First-principles data

Calculations on ScCo4Si [P-6m2] (-1.2% biaxial strain in the (0001) plane) with PBEsol yield a mean density of states in a window of roughly ±0.2 eV centred on EF of 1.222 states/eV per atom, an electron spin polarization in an energy window around EF of -55.64 % and a highest spin moment of any atom of 1.243 μ_B.
With MACE-MPA-0 (machine-learned potential), we obtain for Ga2NP [P-4m2] a C44 of 43.42 GPa.
Calculations on Si2GeP4 [P21/m] with PBE yield a V/N of 22.7 Å3/atom.
Calculations on calcite-type InBO3 (-4.5% biaxial strain in the (10-10) plane) with LDA yield a calculated band gap of 3.06 eV. Experimentally, unstrained InBO3 (R-3c) has a band gap of 5.4 eV (powder).